Calculated properties

## orthorhombic RbYOSe in Pmm2
HSE06@PBE results
calculated smallest direct gap: 1.663 eV

## SnSi3O8 in Cmmm, -2.4% uniaxial strain along [001]
HSE06 results
calculated smallest direct gap: 5.994 eV

## TiVO4 in P21/c, -1.5% biaxial strain in the (001) plane
r2SCAN results
longest distance from O to its first shell of neighbours: 1.974 Å
strain normal to the (001) plane: 1.254 %

## rhombohedral perovskite HgTiO₃ in R3̄c, -2% uniaxial strain parallel to [11̄00]
PBEsol results
lattice constant a: 5.305 Å
lattice constant c: 13.73 Å
density: 8.712 g/cm³
mean distance to the nearest neighbour: 2.016 Å
shortest distance from O to its first shell of neighbours: 1.960 Å
longest distance from O to its first shell of neighbours: 1.982 Å
experiment: unstrained HgTiO3 (R-3c): a = 5.378, c = 13.604 Å (X-ray diffraction)

## monoclinic Ir₂Ni₆GeSi₃ in Pm
r2SCAN results
remark: doubtful: the average over energy may be far from the value at the Fermi level itself, and can even change the other way
density of states within about 0.4 eV of the Fermi level: 0.409 states/eV per atom

## rhombohedral Ga₂TeS in R3̄m, biaxially strained by +1% in the (101̄0) plane
PBEsol results
volume: 21.1 Å³/atom

## GeC in Cm
PW91 results
remark: doubtful: it includes the strain energy of another functional's geometry
formation energy: 0.64 eV/atom

## hexagonal Y₅Sb₃ in P6₃/mcm
PBEsol results
calculated band gap: 0.00 eV

## trigonal InAs₂AlN₄ in P3m1
PET-OMAD-S (machine-learned potential) results
remark: without LO-TO splitting
highest zone-center phonon: 685 cm-1

## orthorhombic Co₃Ni₃Cd₂N₂ in Pmmm
BLYP results
density of states within about 0.2 eV of the Fermi level: 0.835 states/eV per atom
spin polarisation near the Fermi level: -38.16 %
largest spin moment on one atom: 0.957 μB

## monoclinic WCrO₆ in P2₁/m
rev-vdW-DF2 results
hole mass (harmonic mean over directions): 1.724 m_e

## trigonal TaSi₄C₅ in P3m1, biaxially strained by -0.75% in the (0001) plane
PBEsol results
density of states within about 0.2 eV of the Fermi level: 0.298 states/eV per atom
energy relative to the unstrained cell: 2.185 meV/atom
mean in-plane stress, positive in tension: -3.988 GPa

## Hf4W2BN in P-3m1
PBE results
volume: 16.1 Å³/atom

## monoclinic TiTa₅Ru₆ in P2/m
PBEsol results
density of states within about 0.4 eV of the Fermi level: 0.603 states/eV per atom

## LaBiFe2O6 in R32, at 5 GPa
PBEsol results
magnetic moment: 0.56 μB/atom

## L12-ordered AgAu₃, biaxially strained by +1.5% in the (001) plane
r2SCAN results
density of states within about 0.2 eV of the Fermi level: 0.252 states/eV per atom
mean Fermi velocity: 10.62 10⁵ m/s
energy relative to the unstrained cell: 2.313 meV/atom
mean in-plane stress, positive in tension: 1.410 GPa

## cubic CoZnCr₄O₈ in F4̄3m
r2SCAN results
magnetic moment: 1.07 μB/atom

## trigonal PtSeTe in P3m1, +1.2% uniaxial strain parallel to [112̄0]
PBEsol results
mean transverse strain: -0.461 %

## monoclinic In₂GaAlSe₆ in Cm
HSE06@PBE results
calculated band gap: 1.00 eV

## monoclinic RuPt₃Ni₄Si₈ in Pm
PBEsol results
volume: 13.3 Å³/atom

## TiIr3O8 in Cmmm
SevenNet-0 (machine-learned potential) results
formation energy: -1.32 eV/atom

## orthorhombic MoCoB in Pnma, biaxially strained by -0.5% in the (010) plane
PBE results
lattice constant a: 5.711 Å
lattice constant b: 3.255 Å
lattice constant c: 6.574 Å
density: 9.008 g/cm³
mean distance to the nearest neighbour: 2.180 Å
shortest distance from B to its first shell of neighbours: 2.079 Å
experiment: MoCoB (Pnma): a = 5.767, b = 3.251, c = 6.649 Å (diffraction, on the paper's own axes)

## tetragonal Ca₂TiTaO₆ in I4/m
PBE results
volume: 12.1 Å³/atom

## cubic SrTl in Pm3̄m
SevenNet-l3i5 (machine-learned potential) results
bulk modulus: 26 GPa